[EAM (force field)] CsCl-type nickel monoaluminide, at 8 GPa: volume = 11 Å³ per atom; vs lab value: NiAl (Pm-3m) at ambient pressure: volume 11.96 Å³/atom (diffraction)